Compound; Space group; Functional; Result; experiment
CeCs3S6Sc2; C2/m; r²SCAN+rVV10; net magnetization 0.1 μB per atom; -
GeP2Zn; P-4m2; HSE06; "calculated lowest direct bandgap 1.12 eV; calculated fundamental gap including spin–orbit effects 0.91 eV"; GeP2Zn (I-42d): smallest direct gap 2.34 eV (300 K, reflectance spectra), band gap 2.0 eV (single crystal, absorption edge and electroreflectance)
chalcopyrite MgSb2Sn; -; HSE06; "calculated lowest direct bandgap 1.03 eV; calculated fundamental gap including spin–orbit effects 0.81 eV; calculated min. direct gap (incl. SOC) 0.81 eV"; -
GeRh2Y; I4/mmm; r²SCAN; "Bader volume averaged over Y sites 12.7 Å3; Bader volume averaged over Rh sites 18.6 Å3; Bader volume averaged over Ge sites 16.4 Å3"; -
GaInPd2Ti2; P-6m2; r²SCAN; "average Bader charge of Ti 1.23 e; average Bader charge of Pd -1.17 e; average Bader charge of In 0.00 e; average Bader charge of Ga -0.13 e"; -
HfRh5Zn4; P4/mmm; r²SCAN; "width of the hyperbolic frequency range 0.00 eV; ⟨ε2^inter⟩ (800–2500 nm) 28"; -
MoSi4W; P4/mmm; r²SCAN; "lightness (L*) 74; CIE a* 0.00; b* -6; colour coordinate C* (CIELAB) 6"; -
C14H20N2O3S; P-1; r²SCAN+rVV10; "formation energy relative to the convex hull 197 meV per atom; cohesive energy of the solid 4.59 eV atom⁻¹; calculated density 1.38 g/cm³"; -
AuMgZn4; F-43m; r²SCAN; "Au 5d electron count per atom (filled states) 9.8; occupied Au 5d band center relative to the Fermi level -5.39 eV; Zn 3d electron count per atom (filled states) 10; occupied Zn 3d band center relative to the Fermi level -8.48 eV"; -
GeTe; Pnma; r²SCAN+rVV10; K0 25 GPa; GeTe (R3m): bulk modulus 35 GPa (synchrotron powder XRD in a diamond anvil cell)
spinel MnO2; -; r²SCAN+U; average spin moment per Mn atom including induced moments 3 μB; -
C2RhSTi4; P-6m2; r²SCAN; product of resistivity and electron mean free path along the least favourable axis 58.1 ×10⁻¹⁶ Ω m²; -